[r2SCAN+D3(BJ)] CsRb2KH4 (P4/mmm) (remark: doubtful: the cell and its end members may not have kept one structure): energy of mixing from Rb3KH4 and Cs3KH4 in the Pm-3m structure = 9.345 meV/atom
[PET-MAD-S 1.6 (machine-learned potential)] orthorhombic HfTi3N2 (#74): highest zone-centre vibration of the computed cell = 627.1 cm⁻¹, energy of mixing from Ti2N and Hf2N in the P42/mnm structure = 31.89 meV/atom
[DFT-r2SCAN] rhombohedral BaPdZn2 (#166), (0001)-plane biaxial strain: +1.2%: lowest optical phonon at the zone centre (negative if imaginary) = 50.18 cm⁻¹
[DFT-PBEsol] tetragonal Ag2InGaSe4 (#82) (remark: doubtful: the gap is so narrow that the bands may be crossed or inverted): theoretical band gap = 0.0 eV; vs experiment: AgGa0.5In0.5Se2 (alloy, I-42d): band gap = 1.4 eV (optical transmission edge)
[DFT-r2SCAN] orthorhombic NiFe (#65): lowest optical phonon at the zone centre (negative if imaginary) = 154.7 cm⁻¹
[DFT-HSE06] BeZn2S3 (Imm2): theoretical smallest direct gap = 4.045 eV
[DFT-r2SCAN] monoclinic La2C2SO (#8): static permittivity = 20
[DFT-PBEsol] orthorhombic TiMo3 (#71): electron-phonon coupling constant λ = 0.306, electrons' mean free path at 300 K = 11.40 nm
[rVV10] monoclinic BiSbTe2I2 (#6) (remark: without LO-TO splitting): top optical phonon = 157 cm-1
[DFT-HSE06] hexagonal Ti4C2SSe (#187): density of states within about 0.2 eV of the Fermi level = 0.218 states/eV per atom, shear modulus (Hill average) = 135.8 GPa, Young's modulus (Hill average) = 329.0 GPa, elastic constant C11 = 344.5 GPa, elastic constant C12 = 115.2 GPa, elastic constant C13 = 102.9 GPa
[DFT-r2SCAN] hexagonal Ni3InSi2 (#191): volume = 14 Å³/atom
[r2SCAN-L] tetragonal NbAu3 (#129): density of states within about 0.2 eV of the Fermi level = 0.681 states/eV per atom